LiInHfZrS₆ (space group C2/c) | r2SCAN+rVV10 | static permittivity 21.8
ThZr₂O₆ (space group C2/m) | HSE | static permittivity 18.2
lanthanum tantalate (space group C2/c) | HSEsol | static permittivity 19.1 [observed: LaTaO4 (monoclinic P21/c): static permittivity 21.2 (ceramic, 300 K, infrared reflectivity fit)]
hafnium germanate (space group I4₁md) | r²SCAN | static permittivity 35.4
GdLuGaAlO6 (space group P-1) | HSE | static permittivity 18.1
NdGaO3 (space group Pnma) | r²SCAN | static permittivity 20.2 [observed: static permittivity 23 (300 K, at 10 GHz)]
ZnHfTa₂O₈ (space group C2/c) | r²SCAN | static permittivity 22.5
CF-type monocalcium aluminate | HSE | static permittivity 11.3
ordered PbHf₀.₈Zr₀.₂O₃ (space group R3m) | r²SCAN | static permittivity 43.7
ordered Ga₀.₈Al₀.₂N (space group P-4m2) | r2SCAN+rVV10 | static permittivity 9.4
Rb₂Si₄O₉ (space group P6₃/m) | r²SCAN | static permittivity 6.6
GaCrSiO₅ (space group Pnma) | r2SCAN, with HSE06's ε∞ | static permittivity 8.0
two-layer pseudowollastonite (calcium metasilicate) (space group C2/c) | r²SCAN | static permittivity 9.1 [observed: static permittivity 6.82 (α, ceramic, at microwave frequency)]
Y₂MgZrO₆ (space group P2₁/c) | r2SCANh | static permittivity 22.1
PbBi6O4(PO4)4 (space group P-1) | HSE | static permittivity 48.8
Pb₂BeSi₂O₇ (space group P-42₁m) | r²SCAN | static permittivity 16.8